r2SCAN+SOC run on NbPt3 [Pm-3m], -0.75% uniaxial strain along [001] finished: atomic volume = 16 Å³/atom; vs experimental value: unstrained NbPt3 (P21/m): volume 15.35 Å³/atom (diffraction)
sX-LDA run on ordered Bi2Se0.5S0.5Te2 [#6] finished: calculated energy band gap = 0.7 eV
r2SCAN meta-GGA run on HfNbO4 [C2/m] finished: atomic volume = 14 Å³/atom
r2SCAN meta-GGA run on ordered In0.25Al0.75As0.75P0.25 [#38], [100]–[001] shear strain: +4.5% finished: absorption edge at α = 10 μm⁻¹ = 2.807 eV, reflectivity at 589 nm = 30.11 %, real part of the complex refractive index at 589 nm = 3.430, imaginary part of the refractive index at 589 nm = 0.074, real part of the complex refractive index at 193 nm = 1.465, imaginary part of the refractive index at 193 nm = 2.663
vdW-DF run on AgTiHf [#123] (remark: doubtful: it includes the strain energy of another functional's geometry) finished: total energy with respect to the I4mm structure = 3.20 meV/atom
mTASK run on ordered PtSSe0.5Te0.5 [#1], Cm configuration, 46% heteroatomic pairs finished: calculated energy band gap = 0.0 eV
r2SCAN meta-GGA run on LuPO4 (lutetium orthophosphate) [#125] finished: atomic volume = 10 Å³/atom; vs experimental value: LuPO4 (I41/amd): volume 11.40 Å³/atom (diffraction)
r2SCAN-L run on PtTi [#166] finished: atomic volume = 16 Å³/atom; vs experimental value: PtTi (Pm-3m): volume 16.26 Å³/atom (diffraction)
SevenNet-0 (machine-learned potential) run on Ba3Sc2HfO9 [P-3m1], +1% biaxial strain in the (0001) plane finished: strain energy = 1.877 meV/atom, average in-plane stress (σ_xx + σ_yy)/2 (tensile > 0) = 1.999 GPa
HISS run on Cu2Pt3 [#166], at p = 20 GPa finished: DOS within ~0.2 eV of E_F = 0.414 states/eV per atom
MACE-MPA-0 (machine-learned potential) run on ZnPd2NiSc4 [#166] finished: lowest zone-centre optic mode frequency (negative when imaginary) = 55.73 cm⁻¹
HSE06 hybrid DFT run on VRh3 [Pm-3m], +2.4% biaxial strain in the (111) plane finished: calculated energy band gap = 0.0 eV
DFT (PBEsol) run on NbScCaRaO6 [#216] finished: E_form = -3.1 eV per atom
r2SCAN meta-GGA run on CdSr2H6 [#164], same cell size and shape as Sr2MgH6 finished: elastic tensor component C13 = 34.47 GPa, elastic tensor component C33 = 107.3 GPa, elastic tensor component C44 = 45.32 GPa, Poisson's ratio (Voigt–Reuss–Hill average) = 0.226, polycrystalline longitudinal sound velocity = 4.933 km/s, transverse sound velocity v_t of the polycrystalline aggregate = 2.934 km/s
DFT (PBEsol) run on ordered In0.25Al0.75P [#38] finished: atomic volume = 22 Å³/atom
MS2 run on MnPt6In [P4/mmm] finished: atomic volume = 15 Å³/atom